Simulation summary

In the lab, RuZr (Pm-3m) shows a formation enthalpy of -150 kJ/mol (calorimetry).
Task: estimate the PBEsol result for B2 RuZr in Pm-3m.
Answer: E_form -0.64 eV/atom

Experimentally, FeCl2 (R-3m) has an ordered moment of 4.5 μB (for Fe, neutron diffraction).
Q: What does LDA give for monoclinic FeCl2 in C2/m (remark: not the ground state)?
A: The maximum spin magnetic moment on a single atom is 3.431 Bohr magnetons.

Q: What does SevenNet-0 (machine-learned potential) give for PbSrSn2O6 in P4/mmm?
A: The lowest ω_opt(Γ) (< 0 if imaginary) is -92.21 1/cm.

Task: estimate the HSE06@PBE result for hexagonal ordered Sn0.5Si0.5O2 in P63mc.
Answer: calculated bandgap energy 4.90 eV

Task: estimate the PBE result for tetragonal MnFePd6 in P4/mmm (+1.5% biaxial strain parallel to (001)).
Answer: electronic density of states near the Fermi level (within about 0.2 eV) 0.702 states/eV per atom, spin polarization near the Fermi level -16.93 % and maximum spin magnetic moment on a single atom 3.740 Bohr magnetons

Q: What does SevenNet-0 (machine-learned potential) give for RuNi3Ge3Si in Pm (remark: doubtful: it relaxed to a cell whose proportions differ from the given one's by over 8%; without LO-TO splitting)?
A: The highest optical phonon frequency at Γ is 348 1/cm.

Task: estimate the PBE result for LaScTa2Se8 in Cm.
Answer: hole conductivity effective mass (directional harmonic mean) 2.435 m_e

Q: What does PBE give for rhombohedral TiRuO3 in R3c (remark: doubtful: it includes the strain energy of another functional's geometry)?
A: The E_form is -1.95 eV/atom.

Task: estimate the PBEsol result for InS in P63mc.
Answer: avg. Fermi velocity vF 4.201 10⁵ m/s and relative energy vs. the Pnnm polymorph 247.6 meV per atom

Task: estimate the r²SCAN result for hexagonal PbZrTe3 in P63/mmc (remark: doubtful: it includes the strain energy of another functional's geometry).
Answer: E_form -0.48 eV/atom

Experimentally, unstrained ZnTe (F-43m) has a density of 5.72 g/cm³.
Task: estimate the PBE result for ZnTe (-0.75% biaxial strain parallel to (001)).
Answer: mass per unit volume 5.465 g/cm^3, mean nearest-neighbour distance 2.671 angstrom, minimum first-shell coordination distance d_min of Te 2.671 angstrom, maximum distance from Te to its first-shell neighbors 2.671 angstrom and ε⊥ (normal to the (001) plane) 0.796 %

Q: What does PBEsol give for monoclinic ordered Hf0.5Zr0.5O2 in P21/m (+2% (001) biaxial strain, out-of-plane dimension fixed)?
A: The elastic strain energy is 9.971 meV per atom and the average in-plane stress (tensile positive) is 7.340 GPa.